Calculated properties

V₂NiRb₂O₇ in P2₁2₁2, No. 18 / PBE+U / net spin moment: 0.17 μB per atom
wurtzite GaP in P6₃mc, No. 186 / PBEsol / D_calc: 4.164 g/cm^3 / average nearest-neighbor distance: 2.351 Å / lattice parameter a: 3.832 Å / c-axis length: 6.315 Å / ⟨d⟩ from the Ga site to its 4 NNs: 2.354 Å; vs expt.: GaP (F-43m): density 4.13 g/cm³ (theoretical density); GaP (P63mc): a = 3.842, c = 6.335 Å (nanostructure, synchrotron X-ray diffraction)
Cu / revPBE / density of states N(E) averaged over approximately E_F ± 0.2 eV: 0.294 states/eV per atom / average Fermi velocity: 11.01 10⁵ m/s
zinc-blende SiGe in F-43m / r²SCAN / shear modulus (VRH average): 63.19 GPa / Hill-averaged Young's modulus: 152.2 GPa / elastic constant C11: 149.2 GPa / elastic constant C12: 54.07 GPa / elastic constant C44: 76.40 GPa
Cd₂Pb₈S₅Te₅ in Cm, No. 8, -2% uniaxial strain along [100] / HSE06@PBE / computed direct band gap: 1.353 eV
SnPbLi₂ in P4/mmm, No. 123, -1.5% uniaxial strain along [110] / PBE / computed electronic band gap: 0.00 eV
Ga₂NAs in Cm, No. 8, +0.5% biaxial strain in the (001) plane / LDA / density of states N(E) averaged over approximately E_F ± 0.4 eV: 0.071 states/eV per atom
AgAl in P4/nmm, No. 129, on the lattice of AlCu / PBE / density of states N(E) averaged over approximately E_F ± 0.2 eV: 0.193 states/eV per atom / average Fermi velocity: 10.26 10⁵ m/s
Co7Ni in Pmm2, +1.5% biaxial strain in the (001) plane / PBEsol / volume: 10.5 Å³/atom
ZrMgLi₂O₄ in I-4m2, No. 119, +0.8% uniaxial strain along [001] / PBE0 / computed electronic band gap: 5.47 eV
LiCNi₃ in Pm-3m, No. 221 / PBE / D_calc: 6.107 g/cm^3 / average nearest-neighbor distance: 2.034 Å / lattice parameter a: 3.757 Å / ⟨d⟩ from the Li site to its 12 NNs: 2.657 Å
InSn₅Cu₃Au₃ in P3m1, No. 156 / PBEsol / formation energy: -0.14 eV atom⁻¹
InP, +1% biaxial strain in the (001) plane / PBE / volume: 26.8 Å³/atom; vs expt.: unstrained InP (F-43m): volume 25.27 Å³/atom (diffraction)
NiRu in P4/mmm / PBE (remark: without LO-TO splitting) / highest-frequency Γ mode without LO–TO splitting: 236 cm⁻¹
B2 PdAl in Pm-3m, at 10 GPa / MEAM (force field) (remark: without LO-TO splitting) / highest-frequency Γ mode without LO–TO splitting: 286 cm⁻¹
H₄MnO₂BrCl in Cm, No. 8 / PBE / lattice parameter a: 8.337 Å / lattice constant b: 8.818 Å / c-axis length: 3.852 Å / D_calc: 2.511 g/cm^3 / average nearest-neighbor distance: 1.409 Å / lattice angle β of the conventional cell: 105.5 deg
In₂PAs in P-4m2, No. 115, +4.5% uniaxial strain along [001] / RPBE / computed electronic band gap: 0.00 eV
MoWNb₂Se₈ in Pmm2, No. 25, -2.25% uniaxial strain along [001] / PBE (remark: doubtful: the average over energy may be far from the value at the Fermi level itself, and can even change the other way) / density of states N(E) averaged over approximately E_F ± 0.4 eV: 0.469 states/eV per atom
AgCuCl2 in P3m1 / PBE0+D3(BJ)-ATM / computed electronic band gap: 2.81 eV
BiHfBaNaO₆ in P4/nmm, No. 129 / r²SCAN (remark: doubtful) / m_e*: 0.39 mₑ
brookite TiO₂, -0.8% biaxial strain in the (010) plane / PBE0 / computed electronic band gap: 4.61 eV; vs expt.: unstrained TiO2 (brookite, Pbca): band gap 3.0 eV
Cu₂Ag₃Co in P4mm, No. 99 / EAM (force field) (remark: without LO-TO splitting) / highest-frequency Γ mode without LO–TO splitting: 241 cm⁻¹
Sn₂SSe in Pmc2₁, No. 26 / rVV10 / shear modulus (VRH average): 16.48 GPa / Hill-averaged Young's modulus: 41.77 GPa / Poisson's ratio (Voigt–Reuss–Hill average): 0.268
CoSb2 in Pnnm, -3% biaxial strain in the (010) plane / PBEsol / lattice parameter a: 5.380 Å / lattice constant b: 6.415 Å / c-axis length: 3.246 Å / D_calc: 8.967 g/cm^3 / average nearest-neighbor distance: 2.482 Å / smallest first-neighbour distance of cobalt: 2.482 Å; vs expt.: unstrained CoSb2 (P21/c): density 8.34 g/cm³ (300 K)
Co₂CO in P-6m2, No. 187, on the lattice of Cr2CO / PBE / density of states N(E) averaged over approximately E_F ± 0.2 eV: 0.939 states/eV per atom / average Fermi velocity: 1.783 10⁵ m/s / spin polarization near the Fermi level: -83.99 % / largest local magnetic moment (spin contribution): 0.997 Bohr magnetons
Ag₃LiCl₄ in P-43m, No. 215, -3% biaxial strain in the (001) plane / CHGNet 0.3.0 (machine-learned potential) / volume: 25.9 Å³/atom
CoB in Pnma, No. 62, -0.75% biaxial strain in the (001) plane / CHGNet 0.3.0 (machine-learned potential) / volume: 7.7 Å³/atom; vs expt.: unstrained CoB (Pnma): volume 7.86 Å³/atom (diffraction)
Na₉Si₄ in Cmcm, No. 63 / LDA / density of states N(E) averaged over approximately E_F ± 0.4 eV: 0.262 states/eV per atom
CdCaLi₄Ge₂ in R-3m, No. 166 / PBE / lattice parameter a: 4.632 Å / c-axis length: 23.34 Å / D_calc: 3.740 g/cm^3 / average nearest-neighbor distance: 2.739 Å / smallest first-neighbour distance of lithium: 2.628 Å / largest Li–ligand distance in the first coordination shell: 3.228 Å
HfSnSi2O8 in I-4m2, -1.5% biaxial strain in the (001) plane / LDA / volume: 10.3 Å³/atom
KLi6BiO6 in R-3m / PBE+D4 / volume: 11.0 Å³/atom; vs expt.: volume 10.65 Å³/atom (293 K, diffraction)
NbHfPb₂O₆ in P4/mmm, No. 123 / PBE / computed electronic band gap: 0.00 eV